Calculated properties

When Pb₂SnSTe₂ (No. 156) is calculated with GW (G0W0@r²SCAN), the calculated widest DOS gap near the Fermi level EF is 0.794 eV and the calculated HOMO-LUMO energy gap ΔEHL is 0.794 eV.
When Ga2GeO5 (Pnnm) is calculated with HISS, the calculated widest DOS gap near the Fermi level EF is 5.776 eV and the calculated HOMO-LUMO energy gap ΔEHL is 5.776 eV.
When Co substituting for Cu in CuTa2O6 (Imm2) (1 in 4) is calculated with N12 (remark: doubtful: the moment doesn't fit the electron count, so bands are partly filled on this k-mesh), the calculated widest DOS gap near the Fermi level EF is 0.794 eV and the calculated HOMO-LUMO energy gap ΔEHL is 0.000 eV. In experiments on undoped CuTa2O6 (phase not stated), the band gap is 2.4 eV.
We ran r²SCAN+rVV10 on Ge₂Bi₂S₂Te₃ (No. 160) and found that its calculated widest DOS gap near the Fermi level EF is 0.637 eV and its calculated HOMO-LUMO energy gap ΔEHL is 0.637 eV.
We ran r²SCAN on In3Ga3AlAs7 (P1) and found that its calculated widest DOS gap near the Fermi level EF is 0.598 eV and its calculated HOMO-LUMO energy gap ΔEHL is 0.598 eV.
We ran HSE on Cd substituting for Al (site 2 of 3) in In2Al3P5 (Cm) (1 in 9) and found that its calculated widest DOS gap near the Fermi level EF is 2.224 eV and its calculated HOMO-LUMO energy gap ΔEHL is 0.000 eV.
We ran B3PW91 on InAl3P2As2 (P3m1) and found that its calculated widest DOS gap near the Fermi level EF is 2.701 eV and its calculated HOMO-LUMO energy gap ΔEHL is 2.701 eV.
When an antimony dopant on a tin site (Sb(Sn)) in TlHSnF₆ (No. 1) (1 out of 4) is calculated with HSEsol, the calculated widest DOS gap near the Fermi level EF is 2.178 eV, the calculated HOMO-LUMO energy gap ΔEHL is 1.888 eV, the cell spin magnetic moment is 1 μB and the maximum local spin moment is 0.179 μB.
We ran rev-vdW-DF2 on Zn substituting for Au in CsCl-type CsAu (Pm-3m) (1 in 16) and found that its calculated widest DOS gap near the Fermi level EF is 0.994 eV and its calculated HOMO-LUMO energy gap ΔEHL is 0.000 eV. In experiments on undoped CsAu (CsCl type, Pm-3m), the optical gap is 2.6 eV (298 K).
When a nickel dopant on a lithium site (Ni(Li)) in α-lithium oxide (1 out of 32) is calculated with HSE (remark: doubtful), the calculated widest DOS gap near the Fermi level EF is 2.248 eV. Measurements on undoped Li2O (Fm-3m) find a band gap of 8.0 eV (single crystal).
When SrRuP₂O₈ (No. 12) is calculated with LDA (remark: doubtful), the calculated widest DOS gap near the Fermi level EF is 1.399 eV.
When FrSbO₃ (No. 2) is calculated with RS-DDH, the calculated widest DOS gap near the Fermi level EF is 5.478 eV and the calculated HOMO-LUMO energy gap ΔEHL is 5.478 eV.
When a neutral S interstitial in HfZrSSe3 (P-3m1) (48-atom cell) is calculated with DD-PBE0, the calculated widest DOS gap near the Fermi level EF is 0.831 eV and the calculated HOMO-LUMO energy gap ΔEHL is 0.831 eV.
We ran HSE on Zr2Ni2GaSb (Fdd2) and found that its calculated widest DOS gap near the Fermi level EF is 0.727 eV and its calculated HOMO-LUMO energy gap ΔEHL is 0.727 eV.
When SrTe₂ (No. 62) is calculated with DD-RSH-CAM, the calculated widest DOS gap near the Fermi level EF is 0.943 eV and the calculated HOMO-LUMO energy gap ΔEHL is 0.943 eV.
We ran LDA on Sb2Se2Te (R3m) (remark: doubtful: the k-points may have missed a band edge, or a crossing of bands) and found that its calculated widest DOS gap near the Fermi level EF is 0.501 eV and its calculated HOMO-LUMO energy gap ΔEHL is 0.501 eV.
We ran DD-r²SCANH on Nb substituting for Sn in chalcopyrite ZnSnP2 (I-42d) (1 in 8) (remark: doubtful) and found that its calculated widest DOS gap near the Fermi level EF is 0.481 eV. Experiment gives undoped ZnSnP2 (I-42d) a band gap of 1.69 eV (295 K, band-to-band photoluminescence).
We ran sX-LDA on SrTa₄O₁₁ (No. 182) and found that its calculated widest DOS gap near the Fermi level EF is 4.705 eV and its calculated HOMO-LUMO energy gap ΔEHL is 4.705 eV.
We ran HSE on a neutral Br vacancy in Fr2LaAgBr6 (Fm-3m) (40-atom cell) and found that its calculated widest DOS gap near the Fermi level EF is 1.726 eV, its calculated HOMO-LUMO energy gap ΔEHL is 1.298 eV, its cell spin magnetic moment is 1 μB and its maximum local spin moment is 0.340 μB.
When the neutral silicon vacancy (V(Si)) in calcium hexafluorosilicate (No. 225) (32-atom host supercell) is calculated with r²SCAN+SOC, the calculated widest DOS gap near the Fermi level EF is 7.282 eV and the calculated HOMO-LUMO energy gap ΔEHL is 0.000 eV.
When MgZn₅S₅Te (No. 156) is calculated with HSE, the calculated widest DOS gap near the Fermi level EF is 1.227 eV and the calculated HOMO-LUMO energy gap ΔEHL is 1.227 eV.
When a neutral Cu vacancy in a sheet of CuGeO3 (30-atom cell) is calculated with r²SCAN+rVV10 (remark: not the ground state), the calculated widest DOS gap near the Fermi level EF is 0.999 eV and the calculated HOMO-LUMO energy gap ΔEHL is 0.000 eV.
We ran HSE on a sulfur dopant on a selenium site (S(Se)) in CsHg₂InSe₄ (No. 23) (1 out of 16) and found that its calculated widest DOS gap near the Fermi level EF is 2.481 eV and its calculated HOMO-LUMO energy gap ΔEHL is 2.481 eV.
When ZrSn₂S₅Se (No. 8) is calculated with MN15, the calculated widest DOS gap near the Fermi level EF is 2.581 eV and the calculated HOMO-LUMO energy gap ΔEHL is 2.581 eV.